DFT results

Calculations on Ga4Bi3N (Pm-3m) with GGA-PBEsol yield a cell volume per atom of 22.6 A^3/atom. With GGA-PBEsol, we obtain for ordered CdS0.8Se0.2 (I4/m) a C44 of 32.80 GPa, a Hill-averaged Poisson ratio of 0.301, a longitudinal wave velocity of the polycrystalline aggregate of 4.554 km/s, a vt (polycrystal) of 2.430 km/s and a Debye temperature from elastic constants of 296.2 K. Calculations on U2RuGa8 (P4/mmm) (+0.8% uniaxial strain along [001]) with HSE06 (remark: not the ground state) yield a calculated band gap of 0.00 eV. With MACE-MPA-0 (machine-learned potential), we obtain for Ag10Au2In3Bi (Pmmm) an enthalpy of formation of -0.04 eV per atom. With HSE06, we obtain for double perovskite strontium aluminum niobate (+2.4% strain applied along the [111] axis) a unit-cell edge length a of 7.807 Å, a calculated density of 5.463 g/cm3, an avg. NN distance rNN of 2.092 Å, a minimum first-shell distance around Sr of 2.733 Å, a distance from Sr to its farthest first-shell neighbor of 2.801 Å and a ⟨ε⊥⟩ of -0.501 %. Experiment gives unstrained Sr2AlNbO6 (Fm-3m) a = 7.786 Å (experimental cell edge). Calculations on BaWO4 (barium tungstate) (Cmcm) with GGA-PBEsol yield a calculated smallest valence-to-conduction band gap at the same k-point of 2.021 eV. With HSE06, we obtain for MoRuIrO6 (P-3m1) a net magnetization of 0.21 μB/atom. With GGA-PBEsol, we obtain for Ni2InSn (Ama2) (at 4 GPa) an electronic DOS in a window of about ±0.2 eV centered on the Fermi energy of 0.480 states/eV per atom. Calculations on CoPtIr2Ge2Si6 (Pm) with r²SCAN yield a cell volume per atom of 15.2 A^3/atom. Calculations on Cu2Ni (P-3m1) with r²SCAN yield an enthalpy of formation of 0.02 eV per atom. With GGA-PBEsol, we obtain for ScTa2Ga4 (I4/mmm) an enthalpy of formation of -0.41 eV per atom. With rev-vdW-DF2, we obtain for BS (boron monosulfide) (P6_3mc) an enthalpy of formation of 0.37 eV per atom. With GGA-PBEsol, we obtain for CaAuHg3 (I4mm) an enthalpy of formation of -0.35 eV per atom. With r²SCAN, we obtain for InGa4P2N2Sb (Cm) (at 2.5 GPa) a distance from Sb to its farthest first-shell neighbor of 2.588 Å and a volume change of -2.490 %. Calculations on LaNiAl (C2/m) with SevenNet-l3i5 (machine-learned potential) yield a min. optical phonon freq. at Γ (imag. as negative) of 74.58 1/cm. With r²SCAN0, we obtain for VGaF3 (Pm-3m) (-1% biaxial strain in the (001) plane) a cell volume per atom of 13.7 A^3/atom. Calculations on In4N2AsSb (P-4m2) with LDA yield an electronic DOS in a window of about ±0.2 eV centered on the Fermi energy of 0.251 states/eV per atom. With r²SCAN, we obtain for monoclinic NiCo2Se4 an enthalpy of formation of -0.30 eV per atom. Calculations on C6H8N2O4 (P2_1/c) with M06-SX yield a calculated smallest valence-to-conduction band gap at the same k-point of 5.120 eV. With GGA-PBEsol, we obtain for YNi3B2 (P6/mmm) (keeping the YRh3B2 lattice) a C33 of 143.0 GPa, a C44 of 72.99 GPa, a largest single-site spin moment (m_max) of 0.000 Bohr magnetons, a Hill-averaged Poisson ratio of 0.251, a longitudinal wave velocity of the polycrystalline aggregate of 5.048 km/s and a vt (polycrystal) of 2.910 km/s. Calculations on Al4N3Sb (P-4m2) with r²SCAN yield an electronic DOS in a window of about ±0.2 eV centered on the Fermi energy of 0.297 states/eV per atom. Calculations on Ta2VW3 (P4/mmm) with r²SCAN yield an electronic DOS in a window of about ±0.2 eV centered on the Fermi energy of 0.783 states/eV per atom. With GGA-PBEsol, we obtain for Au2Ag3 (I4/mmm) a cell volume per atom of 16.7 A^3/atom. With GGA-PBEsol, we obtain for Mo2Au (I4/mmm) (under an applied pressure of 5 GPa) a cell volume per atom of 15.5 A^3/atom. With r²SCAN+rVV10, we obtain for Sr3Fe2O4I2 (I4/mmm) a cell volume per atom of 19.4 A^3/atom. Calculations on Ta2Nb2SiC2 (R3m) (+2.4% biaxial strain in the (0001) plane) with r²SCAN yield a perpendicular strain ε⊥ along the (0001) normal of -2.987 %. With rVV10, we obtain for W2MoS6 (P-6m2) an enthalpy of formation of -0.91 eV per atom. Calculations on PbAl2HfO6 (Amm2) with r²SCAN+rVV10 yield a median of the optical transition energies of 8.523 eV. Calculations on Cs2Cu2CrTe4 (C2/m) with r²SCAN+rVV10 yield a net magnetization of 0.31 μB/atom. Calculations on TaPtS4 (P2/m) (under an applied pressure of 1 GPa) with HSE06+D3(BJ) yield a calculated band gap of 0.00 eV. Calculations on Ge2Mg2S3Te (Cm) with GGA-PBEsol yield an electron band mass of 0.35 mₑ. With r²SCAN+SOC, we obtain for Hf3Ti3GeSi2 (P-62m) a calculated band gap of 0.00 eV.